First-principles data

O3SSr (R3m) by r²SCAN+rVV10 -> mean atomic volume 14.7 Å³/atom
CoPtF6 (R-3) by r²SCAN -> K 43 GPa, elastic shear modulus 28 GPa, modulus of elasticity in tension 69 GPa
F5Fe2ORb (Imma) by r²SCAN+U -> D_calc 3.66 g/cm^3, formation energy with respect to competing phases 67 meV/atom
Hg2INaO2 (P6_222) by r²SCAN+rVV10 -> compression modulus 43 GPa
PrMg5Sb4 (P-3m1) by r²SCAN+rVV10 -> mean atomic volume 27.1 Å³/atom
BaLuO6SrTa (001) (I-4), against: Si by band alignment (HSE06, as a correction to r²SCAN) -> electron barrier height Φ_e from silicon calculated with the HSE06 hybrid functional 4.01 eV, hole barrier Φ_h from Si at the HSE06 level 0.19 eV, HSE06 carrier barrier min(ΔE_c, ΔE_v) from Si 0.19 eV
ClH2P (Pnma) by r²SCAN+D4 -> mean atomic volume 17.0 Å³/atom
AsCuY (Pnma) by r²SCAN -> formation energy -0.88 eV atom⁻¹
Cl5RbTl4 (P2_1) by r²SCAN -> formation energy -1.35 eV atom⁻¹
AlNi2V (Fm-3m) by GGA-PBE -> net magnetic moment μ 0.00 Bohr magnetons per atom
FeZr3 (Cmcm) by GGA-PBE -> net magnetic moment μ 0.00 Bohr magnetons per atom
Al2CaLa2Mg (Cmmm) by r²SCAN -> net magnetic moment μ 0.00 Bohr magnetons per atom
Ti2VRu4Si (P4/mmm) by r²SCAN -> site magnetic moment (max.) 0.73 μB, volume magnetization μ_0M 0.00 T, magnitude of the spin polarization at the Fermi level 0.0 %, magnetic energy difference ΔE = E_other − E_FM (lowest-energy other order) -19 meV per magnetic atom
Sc4B3C4 (Cmmm) by r²SCAN -> compression modulus 153 GPa
Al3B2O20P5 (I-4) by HSE -> computed bandgap 7.95 eV
K3MoO8Re (R3m) by r²SCAN -> D_calc 3.93 g/cm^3, formation energy with respect to competing phases 4 meV/atom, cohesion energy 5.13 eV atom⁻¹
Br6TeTl2 (Fm-3m) by HSE -> computed smallest direct band-gap energy E_g,dir 2.63 eV; vs observed: Br6TeTl2 (P4/mnc): optical gap 2.06 eV (optical)
Cs5MnO4 (P-1) by r²SCAN -> computed bandgap 1.03 eV
AlHfV (R-3m) by r²SCAN -> net magnetic moment μ 0.11 Bohr magnetons per atom
NaFeZr2F11 (C2/m) by r²SCAN -> computed smallest direct band-gap energy E_g,dir 1.22 eV
AlLa3S7Zn (P6_3) by HSE -> computed bandgap 3.30 eV
BaK2SnTe4 (I-42m) by r²SCAN -> mean atomic volume 38.2 Å³/atom
SbTeTm (P4/nmm) by GGA-PBE (remark: 4f moments left out) -> net magnetic moment μ 0.00 Bohr magnetons per atom
B2PdS4 (I4/m) by r²SCAN+rVV10 -> formation energy with respect to competing phases -4 meV/atom